DFT results

monoclinic ordered Sn0.5Ge1.5SiN4 (space group Pm), sheared by +1.5% between the [001] and [010] axes | HSE06@PBE | calculated energy gap 3.40 eV
trigonal Ru2Co5Ge2Si2 (space group P3m1) | WC | calculated energy gap 0.00 eV
BaCdSn2O6 (space group R3) | HSE06@PBE | calculated energy gap 2.65 eV
SnGeO4 (space group Cmmm) | GW (G0W0 from PBE) | calculated energy gap 2.57 eV
hexagonal ordered Ba0.5Sr0.5PtO3 (space group P-6m2), pressure: 7.5 GPa | HSE03 | calculated energy gap 3.07 eV
cubic TlPbI3 (space group Pm-3m) | GW (G0W0 from PBE) | calculated energy gap 1.95 eV [measured: TlPbI3 (perovskite-like): band gap = 2.3 eV]
orthorhombic ordered W0.6Mo0.4N (space group Amm2) | DFT (PBEsol) | calculated energy gap 0.00 eV
NaMgAs (space group P4/nmm), -2.25% biaxial strain in the (001) plane | PBE0 | calculated energy gap 2.50 eV
hexagonal CrSi2, +1.2% axial strain in the [0001] direction | GW (G0W0 from PBE) | calculated energy gap 0.53 eV [measured: unstrained CrSi2 (P6222): band gap = 0.3 eV (approximate value)]
1T-SnS2 | GW (G0W0 from LDA) | calculated energy gap 2.04 eV [measured: band gap = 2.1 eV (n-type)]
trigonal BaCa2Sb2 (space group P-3m1) | GW (G0W0 from PBE) | calculated energy gap 1.83 eV
tetragonal YNbO4 (space group P-4m2), pressure: 12 GPa | GW (G0W0 from PBE) | calculated energy gap 2.77 eV [measured: YNbO4 (monoclinic fergusonite, C2/c) at ambient pressure: band gap = 4.55 eV (powder, UV-vis diffuse reflectance)]
trigonal YScGaN3 (space group P3m1), at the lattice parameters of YScInN3 | DFT (PBE) | calculated energy gap 1.03 eV
hexagonal Na6AsBi (space group P-6m2) | PBE+D3(BJ) | calculated energy gap 0.00 eV
tetragonal YCd4SbO4 (space group P4/mmm), pressure: 7.5 GPa | HSE06 hybrid DFT | calculated energy gap 1.03 eV
InAl4Sb5 (space group Cm) | DFT (PBEsol) | calculated energy gap 1.02 eV
orthorhombic KBiZr2O6 (space group Pmm2), pressure: 5 GPa | HSE06@PBE | calculated energy gap 4.94 eV
alpha-Si3N4 (space group P31c), +2% biaxial strain parallel to (0001) | r²SCAN0 | calculated energy gap 6.86 eV [measured: unstrained Si3N4 (P31c): optical gap = 5.6 eV (powder, diffuse reflectance edge)]
hexagonal BN (space group P-6m2), +1% biaxial strain parallel to (0001) | GW (G0W0 from PBE) | calculated energy gap 5.71 eV [measured: unstrained BN (P-6m2): optical gap = 6.04 eV (deep-UV cryogenic micro-photoluminescence of the exciton)]
tetragonal Ba8As4OH2 (space group I4/mmm), +1% axial strain in the [001] direction | HSE06+D3(BJ) | calculated energy gap 1.21 eV
monoclinic HfPtSe4 (space group P2/m), pressure: 8 GPa | DFT (PBE) | calculated energy gap 0.00 eV
Cu2Se (space group Pn-3m) | GW (G0W0 from PBE) | calculated energy gap 2.19 eV [measured: Cu2Se (phase not stated): band gap = 1.2 eV (possibly direct)]
PtCoO2 (space group R-3m), -1.5% biaxial strain in the (0001) plane | optB88-vdW | calculated energy gap 0.00 eV [measured: unstrained PtCoO2 (delafossite 3R, R-3m): band gap = 0 eV (metallic, no gap)]
rhombohedral ordered Ga0.5Al0.5As (space group R3m) | GW (G0W0 from PBE) | calculated energy gap 1.85 eV
cubic Rb2WO4 (space group Fd-3m) | DFT (PBEsol) | calculated energy gap 4.29 eV
Li2AuAl3O6 (space group C2/m) | PW91 | calculated energy gap 2.40 eV
In2AlBi3 (space group P3m1) | HSEsol | calculated energy gap 0.00 eV
monoclinic Pb3Sn2TiO9 (space group Pm), (001) biaxial strain, ε∥ = +1.6%, ε⊥ = 0 | HSE03 | calculated energy gap 2.56 eV
rhombohedral Sc2O3 (space group R3m), -2.4% axial strain in the [11-20] direction | DFT (PBE) | calculated energy gap 2.97 eV [measured: unstrained Sc2O3 (Ia-3): band gap = 6.0 eV (approximate)]
lanarkite-type Pb2MoO5 | PBE0@PBE | calculated energy gap 4.66 eV [measured: band gap = 4.25 eV (single crystal, optical absorption edge)]
La5Pb3 (space group P63/mcm) | r2SCAN meta-GGA | calculated energy gap 0.00 eV
tetragonal BaZnVO4 (space group I4mm), pressure: 5 GPa | rev-vdW-DF2 | calculated energy gap 0.00 eV